DFT results

When cesium rubidium strontium chloride (CsRbSr2Cl6) [#38] ((001) biaxial strain, ε = -0.5%) is calculated with PET-OMAD-S+D3(BJ) (machine-learned potential), the cell volume per atom is 30.4 Å³/atom.

When Na2SnPbI6 [P4/mmm] (at 3 GPa) is calculated with PET-OMAD-S (machine-learned potential), the cell volume per atom is 40.6 Å³/atom.

When TaSiGe2 [#115] is calculated with PBEsol, the cell volume per atom is 23.2 Å³/atom.

We ran PET-OMAD-S (machine-learned potential) on half-Heusler ScPtSb and found that its cell volume per atom is 21.0 Å³/atom.

We ran PBEsol on magnesium zinc oxide (MgZn4O5) [#82] and found that its cell volume per atom is 11.8 Å³/atom.

When the Pd-Ag compound PdAg7 [#25] is calculated with EAM (force field), the cell volume per atom is 16.8 Å³/atom.

Experimentally, FeB2 (P6/mmm) has a volume of 8.12 Å³/atom (diffraction). When FeB2 [P6/mmm] is calculated with PBEsol, the cell volume per atom is 7.1 Å³/atom.

When Ag6Cr2O8BrCl [#99] (-3% strain applied along the [100] axis) is calculated with LDA, the cell volume per atom is 14.8 Å³/atom.